Q: What does GGA-PBEsol give for Pb3S2Se2Zn (#156)?
A: The volume is 30.4 Å³/atom.

When unstrained WN (P-6m2) is measured, the volume is 10.23 Å³/atom (diffraction).
Task: estimate the PET-OMAD-S (machine-learned potential) result for WN (tungsten mononitride) (#186) ((0001) biaxial strain, ε = -0.8%).
Answer: volume 9.9 Å³/atom

Task: estimate the GGA-PBEsol result for TiNiGe (P-62m).
Answer: volume 13.5 Å³/atom

Q: What does MACE-MPA-0 (machine-learned potential) give for MnFe5Pd2 (Pmmm)?
A: The volume is 13.2 Å³/atom.

Measurements on unstrained C31H27NO (P1) find a volume of 9.54 Å³/atom (293 K, diffraction).
Task: estimate the CHGNet 0.3.0+D3(BJ) (machine-learned potential) result for C31H27NO (P1) (-1.2% biaxial strain in the (100) plane).
Answer: volume 8.6 Å³/atom

Q: What does r2SCAN+D3(BJ) give for Nb2SnVS8 (Pmm2)?
A: The volume is 20.1 Å³/atom.

Q: What does rev-vdW-DF2 give for Se2SnTe2Ti (#156) (pressurized to 1.5 GPa)?
A: The volume is 25.8 Å³/atom.

Q: What does PET-OMAD-S (machine-learned potential) give for Ca6MoO12W (#148) (+2% [11-20] uniaxial strain)?
A: The volume is 13.7 Å³/atom.

Task: estimate the GGA-PBEsol result for O8PSc2V (#119) (pressurized to 3 GPa).
Answer: volume 10.9 Å³/atom

Task: estimate the r²SCAN result for CCdZr3 (#63).
Answer: volume 19.0 Å³/atom

Experiment gives CO2 (Pa-3) at ambient pressure a volume of 14.82 Å³/atom (150 K, diffraction).
Task: estimate the LDA result for CO2 (carbon dioxide) (#136) (pressurized to 1 GPa).
Answer: volume 11.5 Å³/atom

Task: estimate the EAM (force field) result for Co8Fe (#139) (-1% [110] uniaxial strain).
Answer: volume 11.2 Å³/atom

Q: What does r²SCAN give for FeIr3Ga4 (Im-3m)?
A: The volume is 13.4 Å³/atom.

Q: What does LDA give for As3Ga4N (#8) (pressurized to 2.5 GPa)?
A: The volume is 18.6 Å³/atom.

Task: estimate the rev-vdW-DF2 result for As4S3Se2 (#15) (-1.2% [100] uniaxial strain).
Answer: volume 24.9 Å³/atom

Task: estimate the GGA-PBEsol result for Ir4Pd3V (#139).
Answer: volume 14.0 Å³/atom

Task: estimate the PET-OMAD-S (machine-learned potential) result for C15b LaMgNi4 ((001) biaxial strain, ε = -3%).
Answer: volume 14.1 Å³/atom

Task: estimate the LDA result for AlAuGeSe4 (#82).
Answer: volume 23.8 Å³/atom

Measurements on BaCO3 (Pnma) find a volume of 15.23 Å³/atom (diffraction).
Q: What does GGA-PBEsol give for BaCO3 (barium carbonate) (#155)?
A: The volume is 16.8 Å³/atom.

Task: estimate the r²SCAN result for InO6Sn2Ta (#225).
Answer: volume 13.7 Å³/atom

Task: estimate the r²SCAN result for AgGaSe4Zn2 (#38).
Answer: volume 24.2 Å³/atom

Task: estimate the r²SCAN result for AlLaMgY (#216).
Answer: volume 27.1 Å³/atom

Q: What does GGA-PBEsol give for Hf2InN (R-3m) (+1% uniaxial strain along [11-20])?
A: The volume is 16.4 Å³/atom.

Task: estimate the HSE result for CaIn2Te4 (#97) ((001) biaxial strain, ε = -1.5%).
Answer: volume 33.4 Å³/atom